First-principles data

Task: estimate the HSEsol result for CaMg3Te4 in Pmn21.
Answer: ΔEf -1.15 eV atom⁻¹

Q: What does r²SCAN give for IrScGe₂ in Pnma?
A: The ΔEf is -0.70 eV atom⁻¹.

Task: estimate the derived from the RPA on formation and cohesion (on PBEsol's orbitals) result for orthorhombic MgLiN.
Answer: RPA-calculated energy of formation per atom of nitrogen -2.26 eV

Task: estimate the r²SCAN result for ordered MgTe₀.₅Se₀.₅ in P6̄m2.
Answer: net spin moment 0.00 μB/atom

Q: What does r²SCAN give for Cu₄Bi₂S₅ in R3̄m?
A: The density is 6.29 g cm⁻³, the decomposition energy (negative if stable) is 59 meV atom⁻¹ and the atomisation energy per atom is 3.44 eV atom⁻¹.

Task: estimate the r²SCAN result for Ni2TiGe in Fm-3m.
Answer: density 7.98 g cm⁻³, decomposition energy (negative if stable) 91 meV atom⁻¹, atomisation energy per atom 4.97 eV atom⁻¹ and electronic DOS g(EF) 0.53 per eV per atom

Q: What does HSE06 give for K2Te in Fm-3m?
A: The calculated direct gap Eg^dir is 2.98 eV.

Task: estimate the r2SCAN+rVV10 result for PtK₂Br₆ in R3̄.
Answer: density 4.69 g cm⁻³, decomposition energy (negative if stable) -91 meV atom⁻¹ and atomisation energy per atom 3.02 eV atom⁻¹
Experimentally, PtK2Br6 (Fm-3m) has a density of 4.66 g/cm³ (297 K).

Q: What does r2SCAN+U give for MnO3 in Pm-3m (no spin)?
A: The ΔEf is -0.44 eV atom⁻¹.

Task: estimate the PBE0 result for ThBeF₆ in I4̄.
Answer: ΔEf -3.96 eV atom⁻¹

Task: estimate the r²SCAN result for PtKSb in P6₃/mmc.
Answer: elastic shear modulus 10 GPa and modulus of elasticity in tension 27 GPa

Q: What does r2SCAN+U give for Mn₂O₄C in Cc?
A: The maximum on-site magnetic moment is 4.10 μB, the net magnetization is 0.00 T and the energy of the lowest non-ferromagnetic order relative to the ferromagnetic state is -48 meV per magnetic atom.

Q: What does r²SCAN give for AlOs₂Np in Fm3̄m?
A: The ΔEf is -0.23 eV atom⁻¹.

Task: estimate the r2SCAN+rVV10 result for ScTlTe₂ in I4/mcm.
Answer: density 6.27 g cm⁻³, decomposition energy (negative if stable) 173 meV atom⁻¹ and atomisation energy per atom 3.80 eV atom⁻¹

Task: estimate the r2SCAN+rVV10 result for paraelectric hexagonal FeLuO₃.
Answer: net spin moment 0.00 μB/atom
Experimentally, FeLuO3 (orthoferrite, Pnma) has a saturation moment per atom of 0.0108 μB (in a saturating field, weak ferromagnetic moment of canted antiferromagnet).

Task: estimate the PBEsol+U+V result for FeCoRb₂O₄ in Pc (element: Co).
Answer: average linear-response Hubbard U 7.21 eV, average intersite interaction V with the ligands from linear-response theory 1.70 eV and d-projected weight at the valence-band maximum (VBM) within PBEsol+U+V 20 %

Q: What does r2SCAN+rVV10 give for BeAl2S4 in Fd-3m?
A: The ΔEf is -1.25 eV atom⁻¹.

Task: estimate the r2SCAN+U result for Ni₉O₁₀ in P4/m.
Answer: average volume per atom 9.4 Å3/atom

Task: estimate the r²SCAN result for WOsLiO₆ in Pbcn.
Answer: density 8.10 g cm⁻³, decomposition energy (negative if stable) 51 meV atom⁻¹ and atomisation energy per atom 5.69 eV atom⁻¹

Task: estimate the HSE06 result for PbGeF₈ in C2/m.
Answer: calculated direct gap Eg^dir 4.79 eV

Q: What does r²SCAN give for Bi₄Rh₃Li₃ in Fm3̄m?
A: The ΔEf is -0.02 eV atom⁻¹.

Q: What does r2SCAN+rVV10 give for AlNi₂KO₆ in R3̄?
A: The average volume per atom is 12.8 Å3/atom.

Task: estimate the r2SCAN+U result for CrMnLi₄O₆ in C2.
Answer: average volume per atom 8.3 Å3/atom

Task: estimate the PBE result for ErMg2 in I4/mmm.
Answer: average volume per atom 25.6 Å3/atom
In the lab, ErMg2 (P63/mmc) shows a volume of 25.20 Å³/atom (diffraction).